Computed values

[r2SCAN+D3(BJ)-ATM] Ga2Se3 (I41md): average high-frequency dielectric constant = 5.471, isotropically averaged refractive index n(λ → ∞) = 2.339, refractive index difference ne − no = -0.069 [lab value: Ga2Se3 (F-43m): refractive index 2.7 (Wemple-DiDomenico fit to the index from reflectance below the gap); Ga2Se3 (phase not stated): electronic permittivity 8.9]
[LDA] nickel germanide (NiGe) (P63/mmc, #194) (remark: without LO-TO splitting): ω_max(Γ) = 329 cm⁻¹